Task: estimate the HSEsol result for Mg2SeTe5Zn4 (P3m1) (on the lattice of Cd2Zn4SeTe5).
Answer: calculated direct band gap 1.537 eV

Task: estimate the DFT (PBEsol) result for ordered Ga0.8Al0.2Sb0.4As0.6 (R3m).
Answer: atomic volume 25.1 Å³ per atom

Q: What does SevenNet-l3i5 (machine-learned potential) give for CaGaNiSr (R3m)?
A: The bulk modulus is 13 GPa.

Q: What does DFT-LDA give for CdNaS2Tl (C2/m)?
A: The atomic volume is 24.0 Å³ per atom.

Task: estimate the DFT (PBEsol) result for Ga2GdIr2 (I4/mmm) (-1% uniaxial strain along [001]).
Answer: atomic volume 17.5 Å³ per atom

Q: What does MACE-MPA-0 (machine-learned potential) give for CdSTe2Zn2 (I-4m2) (-1.5% uniaxial strain along [001]) (remark: without LO-TO splitting)?
A: The maximum zone-center phonon frequency (no LO-TO splitting) is 233 1/cm.

Task: estimate the DFT (PBEsol) result for Pb2GeSe2Te (P3m1).
Answer: atomic volume 27.7 Å³ per atom

Task: estimate the r2SCAN meta-GGA result for IrAgCu3 (Cm).
Answer: min. Ag–1NN distance 2.680 Å and distance from silver to the furthest atom in its first coordination sphere 2.746 Å

Task: estimate the r2SCAN+SOC result for ordered Sr2Cd0.5Hg0.5As2 (Cm) (+1% biaxial strain in the (001) plane).
Answer: calculated direct band gap 0.552 eV

Task: estimate the r2SCAN+rVV10 result for NiNbTe (P3m1).
Answer: bulk modulus 117 GPa

Task: estimate the PBEsol+DMFT result for CoCu5 (P4/mmm) (on the lattice of CoPt5).
Answer: largest local d moment surviving at long times in the paramagnet 1.838 μ_B and highest instantaneous on-site magnetic moment of the d electrons 1.945 μ_B

Task: estimate the PET-OMAD-S (machine-learned potential) result for Ga3LaSc2 (P4/mmm) (remark: without LO-TO splitting).
Answer: maximum zone-center phonon frequency (no LO-TO splitting) 214 1/cm

Q: What does DFT (PBEsol) give for ordered Sc0.2In0.4Ga0.4N (Imm2)?
A: The bulk modulus is 155 GPa.

Task: estimate the LDA+SOC result for Ca3Mg2Cu2As4 (P-3m1).
Answer: calculated direct band gap 0.737 eV

Q: What does DFT (PBEsol) give for Cs2PbBr2At2 (I4/mmm) (at 1.5 GPa) (remark: doubtful: two programs disagree under PBEsol)?
A: The directionally averaged long-wavelength refractive index is 2.186.

Task: estimate the PET-OMAD-S (machine-learned potential) result for cotunnite (Cl2Pb) (at 8 GPa).
Answer: shear modulus (VRH average) 18.96 GPa, VRH-averaged elastic modulus E 52.47 GPa, Poisson's ratio (Hill) 0.384, polycrystalline P-wave velocity 3.764 km/s, polycrystalline transverse sound velocity 1.634 km/s and Θ_D (elastic) 197.1 K
When Cl2Pb (orthorhombic, Pnma) at ambient pressure is measured, the shear modulus is 10.24 GPa (single crystal, 298 K, isotropic Hill average from single-crystal elastic constants, Brillouin scattering), the Poisson's ratio is 0.342 (298 K, Hill average of single-crystal constants, Brillouin scattering elastic constants), the longitudinal speed of sound is 2.698 km/s (298 K, isotropic Hill average from single-crystal constants, Brillouin scattering elastic constants), the transverse speed of sound is 1.323 km/s (298 K, isotropic Hill average from single-crystal constants, Brillouin scattering elastic constants) and the Debye temperature is 148.7 K (single crystal, 298 K, from elastic constants, isotropic Hill average from single-crystal elastic constants, Brillouin scattering).

Task: estimate the r2SCAN+rVV10 result for Sc3Sn (P63/mmc).
Answer: enthalpy of formation -0.51 eV per atom

Q: What does DFT (PBEsol) give for AlTaZn2 (P4/mmm) (remark: doubtful)?
A: The Fermi velocity averaged over the Fermi surface is 7.133 10⁵ m/s.

Q: What does M06-SX give for ordered In2Al0.5Ga0.5N2Sb (P1)?
A: The calculated E_g is 0.00 eV.

Task: estimate the SG4 result for P5Y (P21/m) (remark: without LO-TO splitting).
Answer: maximum zone-center phonon frequency (no LO-TO splitting) 498 1/cm

Q: What does r2SCAN meta-GGA give for CGa2S (I-42d) (-3.6% biaxial strain in the (100) plane)?
A: The ρ_calc is 5.039 g/cm³ and the out-of-plane strain ε_⊥ for the (100) orientation is 3.130 %.

Task: estimate the r2SCAN meta-GGA result for Pb2SnTe4Zn (P4mm).
Answer: atomic volume 31.8 Å³ per atom

Q: What does N12-SX give for HP1-S2Si (+2.4% uniaxial strain along [010], other dimensions held)?
A: The calculated direct band gap is 4.667 eV.

Q: What does HISS+SOC give for chalcopyrite CuGaTe2 (I-42d)?
A: The lowest zone-centre optic mode frequency (negative when imaginary) is 60.84 1/cm.

Q: What does DFT (PBEsol) give for CuGe2P3 (Cm)?
A: The density of states within about 0.4 eV of the Fermi energy is 0.115 states/eV per atom.

Task: estimate the HSE06 hybrid DFT result for InGaNAs (R3m) (remark: doubtful: it includes the strain energy of another functional's geometry).
Answer: enthalpy of formation 0.04 eV per atom

Task: estimate the HSE06 hybrid DFT result for CdCuOS (P4/nmm) (+1.5% biaxial strain in the (100) plane, other dimensions held).
Answer: calculated E_g 0.00 eV

Task: estimate the PET-OMat-S (machine-learned potential) result for Bi2LaLi2Na (P-3m1).
Answer: shear modulus (VRH average) 25.65 GPa, VRH-averaged elastic modulus E 60.98 GPa, second-order elastic constant C11 72.64 GPa, second-order elastic constant C12 13.80 GPa, second-order elastic constant C13 17.27 GPa and second-order elastic constant C33 53.91 GPa

Q: What does DFT (PBEsol) give for Ga2O4Sr (Fd-3m)?
A: The atomic volume is 12.6 Å³ per atom.
Experimentally, Ga2O4Sr (P21/c) has a volume of 14.42 Å³/atom (diffraction).

Task: estimate the AM05 result for Al2Cu2Se5Zn (Cm).
Answer: m_e* 0.12 mₑ

Q: What does MACE-MPA-0 (machine-learned potential) give for ordered Zn0.2Hg0.8S0.2Se0.2Te0.6 (Cm)?
A: The enthalpy of formation is -0.24 eV per atom.

Task: estimate the WC result for BaCuSiZn (R3m).
Answer: calculated E_g 0.00 eV